Computed values

DFT (r2SCAN) gives Cs2PdO2 [Immm] (remark: without LO-TO splitting) a top optical phonon of 481 cm-1.
PET-OMAD-S (machine-learned potential) gives B₄P₃Bi [I-42m, No. 121] (remark: without LO-TO splitting) a top optical phonon of 769 cm-1.
DFT (r2SCAN) predicts that Li2CdMg [F-43m] (remark: without LO-TO splitting) has a top optical phonon of 336 cm-1.
In experiments on YAsO4 (I41/amd), the highest zone-centre phonon is 888 cm⁻¹ (powder, Raman). DFT (r2SCAN) predicts that YAsO₄ [I4₁/amd, No. 141] (remark: without LO-TO splitting) has a top optical phonon of 679 cm-1.
MACE-MPA-0 (machine-learned potential) predicts that Cu6NbVTe8 [P-4m2] (remark: without LO-TO splitting) has a top optical phonon of 273 cm-1.
optB88-vdW predicts that BaCaPH [P63mc] (remark: without LO-TO splitting) has a top optical phonon of 931 cm-1.
PET-OMat-S (machine-learned potential) predicts that Mn₂Ga₂Si [P-3m1, No. 164] (remark: without LO-TO splitting) has a top optical phonon of 357 cm-1.
MACE-MPA-0 (machine-learned potential) gives Pb₂HgSe₃ [Immm, No. 71] (remark: without LO-TO splitting) a top optical phonon of 128 cm-1.
DFT (PBEsol) predicts that ordered Ru₂Si₀.₅Ge₀.₅ [Pmn2₁, No. 31] (remark: without LO-TO splitting) has a top optical phonon of 369 cm-1.
r2SCAN+D3(BJ) gives CsScH2P2O8 [P21/c] (+4.5% uniaxial strain along [100]) (remark: without LO-TO splitting) a top optical phonon of 3633 cm-1.
PET-OMAD-S (machine-learned potential) predicts that MgZnPt₃Si [R3m, No. 160] (remark: without LO-TO splitting) has a top optical phonon of 400 cm-1.
DFT (PBEsol) gives NbRh₂Fe [P4/mmm, No. 123] (remark: without LO-TO splitting) a top optical phonon of 226 cm-1.
SevenNet-l3i5 (machine-learned potential) predicts that Cd₃BN₃ [P4/mmm, No. 123] (remark: without LO-TO splitting) has a top optical phonon of 1592 cm-1.
hybrid DFT (HSE06) predicts that PdCuSn₄ [P4/mmm, No. 123] (remark: without LO-TO splitting) has a top optical phonon of 158 cm-1.
DFT (PBEsol) predicts that CmPt₂ [Fd-3m, No. 227] (at 6 GPa) (remark: without LO-TO splitting) has a top optical phonon of 248 cm-1.
PET-OMat-S (machine-learned potential) predicts that MgCoPt₂B [P4/mmm, No. 123] (remark: without LO-TO splitting) has a top optical phonon of 604 cm-1.
DFT (PBEsol) gives FeCoPt [Pnma, No. 62] (remark: without LO-TO splitting) a top optical phonon of 250 cm-1.
vdW-DF predicts that Li₂SnBr₆ [P-31m, No. 162] (remark: without LO-TO splitting) has a top optical phonon of 261 cm-1.
SevenNet-l3i5 (machine-learned potential) predicts that AsInO3 [Pnma] (remark: without LO-TO splitting) has a top optical phonon of 678 cm-1.
SevenNet-0 (machine-learned potential) gives Cs2NbBr2I4 [I4/mmm] (remark: without LO-TO splitting) a top optical phonon of 223 cm-1.
PET-OMat-S (machine-learned potential) predicts that SrMg₃SnN₄ [Cm, No. 8] (remark: without LO-TO splitting) has a top optical phonon of 675 cm-1.
PET-MAD-S 1.6 (machine-learned potential) gives ordered Ta₀.₅Nb₀.₅W₂ [C2/m, No. 12] (remark: without LO-TO splitting) a top optical phonon of 224 cm-1.
PET-OMat-S (machine-learned potential) gives LaZnGa [Imma, No. 74] (remark: without LO-TO splitting) a top optical phonon of 176 cm-1.
r2SCAN+D3(BJ) gives C₃H₆N₈O₆ [P-1, No. 2] (remark: without LO-TO splitting) a top optical phonon of 3611 cm-1.